| formula | symmetry | system | theory | volume [Å³/atom] | lab value |
|---|---|---|---|---|---|
| V$_6$Li$_3$O$_{16}$ | Pm | - | PBE+U | 11.6 | - |
| EuTe | Fm-3m | +2% uniaxial strain along [111] | PET-OMat-S (machine-learned potential) | 35.5 | unstrained EuTe (Fm-3m): volume 35.68 Å³/atom (diffraction) |
| CdZn3Se4 | Pmm2 | - | SevenNet-0 (machine-learned potential) | 25.1 | - |
| LuAlLa$_2$O$_6$ | Pm | -0.8% biaxial strain in the (001) plane | GGA-PBE | 16.8 | - |
| Ge$_2$SiN$_4$ | Imma | -1% biaxial strain in the (001) plane | SevenNet-0+D3(BJ) (machine-learned potential) | 9.4 | - |
| Ba2NdFe3O8 | P4/mmm | - | PBE+U | 13.7 | - |
| AuCoAs$_4$ | C2/m | - | rev-vdW-DF2 | 18.2 | - |
| Ni$_2$LuB$_2$C | I4/mmm | +3.6% biaxial strain in the (110) plane | optB88-vdW | 11.2 | - |
| CoFeSi$_4$ | R-3m | - | PET-OMat-S (machine-learned potential) | 13.0 | - |
| Ba$_8$Sb$_4$OH$_2$ | I4/mmm | -1.2% biaxial strain in the (001) plane | PET-OMat-S (machine-learned potential) | 34.5 | - |
| TiSiO4 | P2 | -1.5% biaxial strain in the (100) plane | rigid-ion Morse (force field) | 15.1 | - |
| NbTaNa$_2$O$_6$ | Fm-3m | -1% uniaxial strain along [110] | MACE-MPA-0 (machine-learned potential) | 12.7 | - |
| TiMoN2 | P-3m1 | - | GGA-PBEsol | 9.6 | - |
| CuAu-ordered Ga$_2$PAs | P-4m2 | +1% biaxial strain in the (001) plane | PET-OMAD-S (machine-learned potential) | 21.6 | - |
| cubic PbTiO3 | Pm-3m | started as Pm-3m | MACE-MPA-0 (machine-learned potential) | 12.6 | PbTiO3 (P4mm): volume 12.63 Å³/atom (diffraction) |
| Ge5Sn | P-62m | - | MACE-MPA-0 (machine-learned potential) | 25.3 | - |
| Ga$_2$InP$_3$ | I-4m2 | +0.75% biaxial strain in the (110) plane | GGA-PBEsol | 21.9 | - |
| thortveitite-type Cd$_2$As$_2$O$_7$ | - | - | r²SCAN | 13.8 | volume 13.55 Å³/atom (293 K, diffraction) |
| B$_2$NAs | R3m | - | PET-OMat-S (machine-learned potential) | 9.9 | - |
| AlV$_3$ | Pm-3n | - | r²SCAN | 13.7 | - |
| Sn$_4$Cu$_2$NiPd | P-3m1 | - | SevenNet-l3i5 (machine-learned potential) | 19.0 | - |
| Sn$_3$GeO$_8$ | Immm | - | GGA-PBE | 11.9 | - |
| MgAgAs-type SnAuSc | - | -1.5% uniaxial strain along [001] | GGA-PBEsol | 22.1 | unstrained SnAuSc (F-43m): volume 22.04 Å³/atom (diffraction) |
| MoNb$_3$S$_7$Se | P3m1 | - | PBE+D3(BJ) | 18.7 | - |
| Nb$_2$SSe$_3$ | P-6m2 | - | PBE+D3(BJ) | 20.6 | - |
| Fe4CoPdNi2 | Amm2 | +1.5% biaxial strain in the (001) plane | EAM (force field) | 12.1 | - |
| 2H-WSe$_2$ | - | -2.25% biaxial strain in the (0001) plane | PET-MAD-S 1.6+D3(BJ) (machine-learned potential) | 20.1 | unstrained WSe2 (P63/mmc): volume 20.15 Å³/atom (diffraction) |
| AlIn$_3$O$_6$ | Cm | - | GGA-PBE | 12.7 | - |
| HgGa | P2$_1$3 | - | GGA-PBE | 23.3 | - |
| Au$_2$Ag | Immm | -4.5% biaxial strain in the (001) plane | DFT-LDA | 16.2 | - |
| Sc3InAlN5 | I4mm | +1% biaxial strain in the (110) plane | GGA-PBEsol | 11.2 | - |
| Nb$_2$TiHfSi$_4$ | Pm | - | GGA-PBEsol | 15.3 | - |